Calculated properties

When SrAl$_2$ZrO$_6$ in R32 is calculated with GGA-PBEsol, the average electron effective mass is 1.79 mₑ.
We ran r2SCAN+rVV10 on Mo4SSe3Te4 in Cm (+3.6% shear strain between [010] and [100]) and found that its mean nearest-neighbor separation is 2.563 Å, its minimum distance from Te to its nearest neighbors is 2.700 Å and its longest Te bond length in the first coordination shell is 2.735 Å.
We ran GFN1-xTB (tight binding) on PtZr$_3$S$_6$Se$_2$ in R-3m (+1.6% uniaxial strain along [0001]) and found that its volume is 23 Å3/atom.
When LiO2I in P42/ncm is calculated with PBEsol+D3, the bulk modulus B$_0$ is 55 GPa.
We ran LAK on VCd$_3$ in Pm-3m and found that its volume is 22 Å3/atom.
We ran r2SCAN+D3(BJ)+SOC on A15 V$_3$Pd (+0.5% uniaxial strain along [111]) and found that its electronic DOS in a window of about ±0.2 eV centered on the Fermi energy is 1.487 states/eV per atom, its elastic strain energy is 0.198 meV atom⁻¹ and its uniaxial stress (+ tensile, − compressive) is 0.954 GPa.
We ran r²SCAN on LaYScAlO$_6$ in R3 (-1% uniaxial strain along [11-20]) and found that its volume is 12 Å3/atom.
When FeRu$_4$In$_5$ in P4/mmm is calculated with GGA-PBEsol, the volume is 16 Å3/atom.
We ran rVV10 on Fe$_3$SnTe$_2$ in P6$_3$/mmc and found that its electronic DOS in a window of about ±0.4 eV centered on the Fermi energy is 0.760 states/eV per atom, its spin polarization near the Fermi level is -18.89 %, its arithmetic mean of the Voigt and Reuss shear moduli is 21.41 GPa, its aggregate Young's modulus Y (VRH) is 56.17 GPa, its stiffness matrix element C11 is 131.1 GPa and its stiffness matrix element C12 is 85.03 GPa.
As measured, unstrained BaSi2 (Pnma) has a volume of 29.03 Å³/atom (diffraction). When orthorhombic BaSi$_2$ in Pnma (+3.6% biaxial strain in the (100) plane) is calculated with MACE-MPA-0+D3(BJ) (machine-learned potential), the volume is 29 Å3/atom.
We ran PET-MAD-S 1.6 (machine-learned potential) on Au$_4$AgPd in C2/m (remark: without LO-TO splitting) and found that its maximum zone-center phonon frequency (no LO-TO splitting) is 155 cm-1.
We ran LDA on SnSeO in P3$_1$ (+1% biaxial strain in the (0001) plane, other dimensions held) and found that its average electron effective mass is 0.28 mₑ.
We ran SG4 on In3Al3As2Sb4 in P3m1 and found that its stiffness matrix element C44 is 19.91 GPa, its polycrystalline Poisson's ratio ν (Hill average) is 0.302, its empirically predicted hardness H$_V$ is 3.633 GPa, its speed of sound (longitudinal, polycrystalline) is 4.130 km/s, its polycrystalline transverse sound velocity is 2.201 km/s and its θ$_D$ from the mean sound velocity is 236.7 K.
We ran SCAN on Nb6GaCo in Pm-3 and found that its computed energy gap is 0.0 eV.
When LiTePSe in R3m is calculated with LDA (remark: doubtful: the gap is so narrow that the bands may be inverted), the hole effective mass (harmonic mean over directions) is 0.061 mₑ.
We ran TASK on wurtzite MgTe in P6$_3$mc (+5.4% shear strain between [1-100] and [11-20]) and found that its average electron effective mass is 0.39 mₑ.